DFT results

BaSrPdSi (R3m)
functional: mBEEF
remark: doubtful
mean Fermi velocity: 3.167 10⁵ m/s

Ti₂AlN (P6₃/mmc), under uniaxial strain of +1% in the [11̄00] direction
functional: r2SCAN
density of states within about 0.2 eV of the Fermi level: 0.454 states/eV per atom
energy relative to the unstrained cell: 1.200 meV/atom
uniaxial stress, positive in tension: 2.968 GPa

Cd₅ZnTe₂S₂Se₂ (Cm)
functional: mBEEF
remark: doubtful: it includes the strain energy of another functional's geometry
energy of formation: -0.63 eV per atom

Sn₂HfSiO₈ (Cmm2)
functional: PBEsol
hole mass (harmonic mean over directions): 1.681 m_e
shear modulus (Hill average): 109.9 GPa
Young's modulus (Hill average): 282.6 GPa
Poisson's ratio (Hill average): 0.285
longitudinal speed of sound in a polycrystal: 7.160 km/s

TiNiSi (P4/nmm)
functional: PBEsol
volume: 13.0 Å³ per atom
lab value: TiNiSi (Pnma): volume = 13.19 Å³/atom (diffraction)

RbKH₂Cl₄ (I422)
functional: PBEsol
mean electron mass: 0.42 electron masses

VPd₂ (Cmcm), lattice fixed to that of VCu₂
functional: PBEsol
mean distance to the nearest neighbour: 2.517 Å
mean distance from the Pd site to its 12 nearest neighbours: 2.565 Å

Sr₂Cd₂In₆O₁₂Te (Fmm2)
functional: PBEsol
mean electron mass: 0.27 electron masses

CaMg2Sb2O8 (P-3)
functional: r2SCAN
remark: without LO-TO splitting
top optical phonon: 933 cm⁻¹

TiTaSnSe₆ (P3m1)
functional: vdW-DF-cx
volume: 22.7 Å³ per atom

TiTaNi₂Si₂ (Amm2)
functional: r2SCAN
volume: 13.5 Å³ per atom

ordered Ga₀.₁₂₅Al₀.₈₇₅As (P3m1)
functional: r2SCAN
calculated smallest direct gap: 1.699 eV

PtCu₂Al (P4/mmm)
functional: MS2
density of states within about 0.2 eV of the Fermi level: 0.392 states/eV per atom
mean Fermi velocity: 6.530 10⁵ m/s

Cd2SeTe (R3m), -1% uniaxial strain along [0001]
functional: HSE06
calculated smallest direct gap: 1.073 eV

SnTiO₃ (P2₁/m)
functional: SCAN
hole mass (harmonic mean over directions): 1.294 m_e

C2INO (P-1)
functional: LDA
lowest optical phonon at the zone centre (negative if imaginary): 29.94 cm⁻¹

Ir₄SO₃Cl₄ (P3m1)
functional: LDA
remark: doubtful: it relaxed to a cell whose proportions differ from the given one's by over 8%
volume: 15.1 Å³ per atom

ZnSiN2 (R-3m), +1% uniaxial strain along [11-20]
functional: HSE06+BSE
refractive index at 589 nm with excitons: 2.531
lab value: ZnSiN2 (Pna21): refractive index = 2.179 (film, at 676.4 nm, in the basal plane, TE min guided mode, assumed to be n_x)

Ba₂LaRuO₆ (R3̄)
functional: r2SCAN
remark: not the ground state
volume: 15.7 Å³ per atom
lab value: Ba2LaRuO6 (P-1): volume = 15.59 Å³/atom (diffraction)

YIrCoSi₂ (I4̄m2)
functional: PBEsol
resistivity at 300 K: 18.4 μΩ cm

Rh₂Zn₄GeSi (P6̄m2)
functional: r2SCAN
energy of formation: -0.37 eV per atom

Li₂MgPbSe₄ (I4̄)
functional: HSE06
calculated smallest direct gap: 1.911 eV

cristobalite-type aluminum phosphate (I4̄), under biaxial strain of -3% in the (001) plane
functional: HSE06
volume: 15.2 Å³ per atom
lab value: unstrained AlPO4 (P3221): volume = 12.88 Å³/atom (298 K, diffraction)

rutile tin dioxide (P4₂/mnm), under uniaxial strain of +2.4% in the [100] direction
functional: r2SCAN
volume: 12.2 Å³ per atom
lab value: unstrained SnO2 (P42/mnm): volume = 11.91 Å³/atom (diffraction)

HfNb₂Pt (P4₂/mmc), lattice fixed to that of TiNb₂Pt
functional: rSCAN
density of states within about 0.2 eV of the Fermi level: 0.604 states/eV per atom

ZrIrP (P6̄2m)
functional: PET-MAD-S 1.6 (machine-learned potential)
shear modulus (Hill average): 84.23 GPa
Young's modulus (Hill average): 220.9 GPa
elastic constant C11: 325.7 GPa
elastic constant C12: 141.8 GPa
elastic constant C13: 135.6 GPa
elastic constant C33: 281.5 GPa

HfGe₂TiO₈ (Imm2)
functional: LDA
calculated band gap: 1.50 eV

Ba2SrCaAg (P4/mmm)
functional: optB86b-vdW
remark: doubtful: it includes the strain energy of another functional's geometry
energy of formation: -0.05 eV per atom

Mg₂HgZnSe₄ (I4̄2m)
functional: LDA
energy of formation: -0.82 eV per atom

AlZn3 (R-3m)
functional: HISS
calculated band gap: 0.00 eV

MgPb₄Te₂S₂Se (C2/m)
functional: LDA
mean electron mass: 0.18 electron masses

BaMgAl₃ (I4̄m2)
functional: PET-OMAD-S (machine-learned potential)
lowest optical phonon at the zone centre (negative if imaginary): 108.3 cm⁻¹